Task: estimate the PET-OMat-S+D3(BJ) (machine-learned potential) result for orthorhombic PHF2 (P2_12_12_1).
Answer: average volume per atom 12.9 Å3/atom

Experimentally, PbTiO3 (Pm-3m) has a C11 of 234 GPa (cubic paraelectric, 783 K) and a C44 of 62 GPa (cubic paraelectric, 783 K). Experimentally, PbTiO3 (P4mm) has a Young's modulus of 81 GPa (298 K).
Task: estimate the GGA-PBE result for cubic PbTiO3 (Pm-3m).
Answer: G_VRH 91.02 GPa, aggregate Young's modulus Y (VRH) 232.2 GPa, elastic modulus C11 282.5 GPa, elastic modulus C12 117.4 GPa and elastic modulus C44 97.15 GPa

As measured, LaFeO3 (orthorhombic perovskite, Pnma) at ambient pressure has an ordered moment of 4.6 μB (for Fe).
Q: What does GGA-PBE give for cubic LaFeO3 (Pm-3m) (at 7.5 GPa) (remark: doubtful)?
A: The largest single-site spin moment (m_max) is 2.384 μB.

Task: estimate the RPBE result for rhombohedral MnSbO3 (R3m) ((0001) in-plane biaxial strain of -1%).
Answer: electronic density of states near the Fermi level (within about 0.2 eV) 0.136 states/eV per atom, spin polarization near EF 100 % and largest single-site spin moment (m_max) 3.693 μB

Q: What does GGA-PBE give for trigonal YScInN3 (P-3m1) ((0001)-plane biaxial strain: +3%, cell clamped out of plane) (remark: doubtful)?
A: The E_strain is 28.60 meV per atom.

Task: estimate the GLLB-SC result for monoclinic GaAlN2 (Cm).
Answer: mh* (harmonic average over directions) 0.660 m₀

Q: What does GGA-PBE give for an isolated sheet of Sn3Se5S (ε_biax = +3% in plane)?
A: The E_strain is 16.61 meV per atom and the mean in-plane stress (σxx + σyy)/2 (negative in compression) is 1.966 N/m.

Q: What does HSE give for cubic TiGe (F-43m)?
A: The theoretical lowest direct bandgap is 0.746 eV.